Simulation summary

Cs2NiCl5 (I4mm) was studied in PET-OMat-S (machine-learned potential), where its elastic constant C<sub>44</sub> equals 5.86 GPa, its VRH Poisson's ratio equals 0.288, its longitudinal acoustic velocity (polycrystalline average) equals 2.301 km s⁻¹, its transverse wave speed c<sub>T</sub> in a polycrystalline solid equals 1.256 km s⁻¹ and its Debye temperature from elastic wave velocities equals 127.8 K.
Nb<sub>Hf</sub> in HfMgO<sub>6</sub>Sc<sub>2</sub> (R3) (substitution level 1/4) was studied in TASK, where its total spin magnetic moment of the cell equals 1 μB and its largest on-site spin moment equals 0.687 μB.
V<sub>Co</sub><sup>0</sup> (next to 4 Co and 8 Mn) in Co<sub>4</sub>Mn<sub>3</sub>Pt (P4mm) (32-atom supercell, elemental reference states) was studied in PBEsol (remark: doubtful), where its E<sub>form</sub> equals 2.45 eV.
HLaO (11-20) (R-3m) (8.0 Å thick layer) was studied in PBEsol, where its surface energy σ equals 0.86 J m-2.
Within SG4, a neutral La vacancy in La2PtPdP2 (P-6m2) (24-atom cell, from the pure elements) is found to have an E<sub>form</sub> of 4.87 eV.
HfZrCl8 (P2) was studied in r2SCAN+D3(BJ), where its average bond length from Zr to its 6 closest atoms equals 2.498 Å and its average bond length from Hf to its 6 closest atoms equals 2.468 Å.
Experiment gives GaP (P63mc) a band gap of 2.19 eV (nanostructure, film, 10 K, photoluminescence excitation). Within HSE06+SOC, 2H-GaP is found to have a theoretical largest E<sub>g</sub> near the Fermi energy of 2.261 eV and a theoretical ε(lowest unoccupied) − ε(highest occupied) of 2.261 eV.
The (110) surface of RuZn4 (I4/m) (8.8 Å film) was studied in PBEsol, where its workfunction equals 3.61 eV.
Within HSE06, N<sub>2</sub>TeZr<sub>2</sub> (11-20) (P6<sub>3</sub>/mmc) (3.7 Å thick layer) is found to have a theoretical band gap of 1.60 eV.
Within PBEsol, Hg substituting for Ag in AgMnBr3 (C2/m) (25% Hg) is found to have a lattice parameter a of 6.924 Å, a cell parameter along the b axis of 12.06 Å, a unit cell dimension c of 6.827 Å, a mean distance between the dopant and its 3 nearest neighbours of 2.809 Å and a lattice volume change on a per-atom basis of 2.710 %.
Se<sub>Mg</sub> in MgO<sub>3</sub>V (Cmcm) (substitution level 1/8) was studied in TASK, where its total spin magnetic moment of the cell equals 6 μB and its largest on-site spin moment equals 1.128 μB.
V<sub>Ru</sub><sup>0</sup> (site 1 of 2) in Al<sub>6</sub>CoRh<sub>2</sub>Ru<sub>3</sub> (Cmmm) (36-atom supercell) was studied in r2SCAN+rVV10, where its density of electronic states g(E) within roughly 0.4 eV on either side of the Fermi level equals 0.399 states/eV per atom.
Within WC, AuCa<sub>2</sub>Pd (P2<sub>1</sub>/m) is found to have a density of electronic states g(E) within roughly 0.2 eV on either side of the Fermi level of 0.377 states/eV per atom.
In4GaTe4Se (Imm2) was studied in HSE06, where its density of electronic states g(E) within roughly 0.4 eV on either side of the Fermi level equals 0.382 states/eV per atom.
Ba3SrIn2Ga2O10 (P1) was studied in MACE-MPA-0 (machine-learned potential), where its atomic volume equals 16.2 Å^3/atom.
Within HSE06, HgMg<sub>2</sub>Se<sub>5</sub>Zn<sub>2</sub> (100) (I-4m2) (8.3 Å thick layer) is found to have a theoretical band gap of 2.23 eV.
The (010) surface of Sc2HfPd3Ge3 (Amm2) (5.8 Å film) was studied in PBEsol, where its theoretical band gap equals 0.00 eV.
Within PBEsol, TaMoB (Cmcm) is found to have a density of electronic states g(E) within roughly 0.2 eV on either side of the Fermi level of 0.362 states/eV per atom, a Hill shear modulus of 173.2 GPa, a modulus of elasticity (Hill average) of 433.2 GPa, a VRH Poisson's ratio of 0.251, a longitudinal acoustic velocity (polycrystalline average) of 6.410 km s⁻¹ and a transverse wave speed c<sub>T</sub> in a polycrystalline solid of 3.697 km s⁻¹.
Within HSE06, BaPtTe (11-20) (P6<sub>3</sub>/mmc) (6.9 Å thick layer) is found to have an electron affinity (EA) of 2.79 eV.
Within PBEsol, Na<sub>Ba</sub> in BaMgO<sub>7</sub>Te<sub>2</sub> (Ama2) (substitution level 1/4) (remark: doubtful) is found to have a total spin magnetic moment of the cell of 0.353 μB and a largest on-site spin moment of 0.081 μB.
Within PBEsol, Al<sub>2</sub>RhRu (P4/mmm) (remark: doubtful: it relaxed to a cell whose proportions differ from the given one's by over 8%) is found to have an elastic constant C<sub>33</sub> of 375.1 GPa, an elastic constant C<sub>44</sub> of 122.7 GPa, a VRH Poisson's ratio of 0.265, a longitudinal acoustic velocity (polycrystalline average) of 6.801 km s⁻¹, a transverse wave speed c<sub>T</sub> in a polycrystalline solid of 3.849 km s⁻¹ and a Debye temperature from elastic wave velocities of 540.1 K.
Within HSE06, AuPtTi (001) (P4/nmm) (8.5 Å thick layer) is found to have a theoretical band gap of 0.00 eV.
Within vdW-DF3-opt2, Au<sub>Bi</sub><sup>0</sup> in Au<sub>2</sub>BiIn (Pmmn) (32-atom supercell, elemental reference states) (remark: doubtful: it includes the strain energy of another functional's geometry) is found to have an E<sub>form</sub> of 0.53 eV.
Within PBEsol, Sn<sub>Mg</sub><sup>0</sup> in Mg<sub>3</sub>Rh<sub>2</sub>RuSn<sub>3</sub> (P-62m) (27-atom supercell) is found to have a density of electronic states g(E) within roughly 0.4 eV on either side of the Fermi level of 0.446 states/eV per atom.